| Formula | Symmetry | experimental value | Theory | Bulk modulus [GPa] |
|---|---|---|---|---|
| Ba24Cr7O44(SO4) | Cm | - | r²SCAN | 37 |
| Nd5Ga3 | I4/mcm | - | r²SCAN | 48 |
| U2Os3Al | R-3m | - | r²SCAN | 197 |
| Sc2Ta3Ge4 | P21/c | - | r²SCAN | 139 |
| Hf4MoN4 | I4/m | - | r2SCAN+rVV10 | 263 |
| KMgSb | P4/nmm | - | GGA-PBEsol | 24 |
| trigonal Cr5S6 | - | - | r²SCAN | 82 |
| SrZn2O3 | Immm | - | r2SCAN+rVV10 | 138 |
| Ba2HgI6 | P21/c | - | r2SCAN+rVV10 | 21 |
| Ti7PtAl24 | P4/mmm | - | r²SCAN | 118 |
| Ni3Ir | Pnma | - | r²SCAN | 244 |
| BaZnSnS4 | Fdd2 | - | r²SCAN | 36 |
| NdSb | Fm-3m | - | r2SCAN+rVV10 | 62 |
| CdZn7Se8 | F-43m | - | r2SCAN+rVV10 | 66 |
| Cs8Au8RuI15Br8 | P1 | - | r2SCAN+rVV10 | 16 |
| Ba3CaP2Br2 | Cm | - | r²SCAN | 28 |
| CaMgTe2O8 | P2/c | - | r2SCAN+rVV10 | 107 |
| Fe3Co4Al | Im-3m | - | r²SCAN | 202 |
| Ba16Mn7TiO32 | C2/m | - | r2SCAN+U | 108 |
| Ba3In(BO3)3 | R-3 | - | r²SCAN | 87 |
| moncheite (PtTe2) | - | - | r2SCAN+D4 | 54 |
| La3Pt2Zn3 | Cmcm | - | r²SCAN | 61 |
| MnGe2Se4 | C2/m | - | r2SCAN+U+rVV10 | 31 |
| NiSe | P42/m | - | r2SCAN+rVV10 | 109 |
| Sc5ZrCu4 | P4mm | - | r²SCAN | 87 |
| PtGaO4 | Cmmm | - | r²SCAN | 214 |
| TiTa3N4 | Pm-3m | - | r²SCAN | 342 |
| Cu7Au5 | P4/mmm | - | r²SCAN | 158 |
| Pa3Pd7P4 | C2/m | - | r²SCAN | 165 |
| WC-type MoN | - | MoN (hexagonal delta, P63mc): bulk modulus = 335 GPa (powder, synchrotron XRD in diamond-anvil cell) | r²SCAN | 371 |
| La6TeO12 | R-3 | - | r²SCAN | 129 |
| BaSrLaBiO6 | P-1 | - | r²SCAN | 116 |